Simulation summary

Q: What does HSE06 hybrid DFT give for TlInS2-II?
A: The calculated VBM–CBM gap is 1.23 eV.
In experiments on TlInS2 (monoclinic layered, C2/c), the band gap is 2.23 eV (300 K, optical measurements).

Task: estimate the r2SCAN meta-GGA result for Cd3(AsO4)2 in P21/c, #14.
Answer: magnetic moment per atom 0.00 μ_B/atom